When Na3AlF6 (space group I4/mmm, no. 139) is calculated with PET-MAD-S 1.6 (machine-learned potential), the lowest optical phonon at the zone centre (negative if imaginary) is -136.0 cm⁻¹.
We ran rSCAN on Ge4STe3 (space group R3m) (remark: doubtful: it includes the strain energy of another functional's geometry) and found that its energy of formation is -0.05 eV per atom.
When ScNaV2O7 (space group C2) is calculated with DFT-PBEsol, the energy of formation is -2.71 eV per atom.
When Pb2SnZrO6 (space group P4/mmm, no. 123) is calculated with DFT-r2SCAN, the density is 8.537 g/cm³, the mean distance to the nearest neighbour is 2.216 Å, the lattice constant a is 4.134 Å, the lattice constant c is 8.197 Å and the mean distance from the Zr site to its 6 nearest neighbours is 2.072 Å.
We ran PET-OMat-S (machine-learned potential) on MnCo2Pt4Ni (space group P2/m, no. 10) (remark: without LO-TO splitting) and found that its top optical phonon is 264 cm⁻¹.
We ran DFT-r2SCAN on ZrGeO4 (space group I-4m2, no. 119) and found that its energy of formation is -2.63 eV per atom.
We ran DFT-HSE06 on TaCo (space group P4/mmm, no. 123) (remark: doubtful: a missing or small moment may come from starting with too little spin, or none) and found that its volume is 13.8 Å³ per atom.
We ran DFT-r2SCAN on La4AsPTe2 (space group Pmm2, no. 25) ((001) in-plane biaxial strain of -3%, no out-of-plane cell relaxation) and found that its density of states within about 0.2 eV of the Fermi level is 0.322 states/eV per atom, its energy relative to the unstrained cell is 28.66 meV/atom and its mean in-plane stress, positive in tension is -5.233 GPa.
We ran DFT-PBEsol on rock-salt YN (space group Fm-3m, no. 225) ((110) in-plane biaxial strain of +1.6%, no out-of-plane cell relaxation) and found that its energy relative to the unstrained cell is 9.399 meV/atom and its mean in-plane stress, positive in tension is 6.395 GPa.
We ran PET-OMat-S (machine-learned potential) on V4Mn5 (space group I4/mmm, no. 139) and found that its lowest optical phonon at the zone centre (negative if imaginary) is 158.3 cm⁻¹.
When SrPd2Si2 (space group P4/nmm, no. 129) (+1.12% [001]/[110] shear strain) is calculated with r2SCAN+D3(BJ)-ATM, the density of states within about 0.2 eV of the Fermi level is 0.426 states/eV per atom, the energy relative to the unstrained cell is 0.424 meV/atom and the shear stress is 0.668 GPa.
When Ge7Se6Te (space group C2/m, no. 12) (under 6 GPa) is calculated with LAK, the calculated band gap is 0.00 eV.
We ran DFT-HSE06 on Fe3Mn2Pt4Ag3 (space group P2/m, no. 10) (remark: doubtful: it includes the strain energy of another functional's geometry) and found that its energy of formation is -0.21 eV per atom.
When Y4CdAuZn2 (space group Pmm2, no. 25) is calculated with vdW-DF-C09, the volume is 22.3 Å³ per atom.
We ran DFT-HSE06 on LaNiO3 (space group R-3c) (+2.4% uniaxial strain along [1-100]) and found that its calculated band gap is 0.00 eV. Experiment gives unstrained LaNiO3 (R-3c) a band gap of 0 eV (a metal, no gap).
When BaHfSb2O8 (space group C2/m, no. 12) (-0.75% biaxial strain parallel to (001)) is calculated with DFT-r2SCAN (remark: doubtful), the hole mass (harmonic mean over directions) is 3.164 m_e.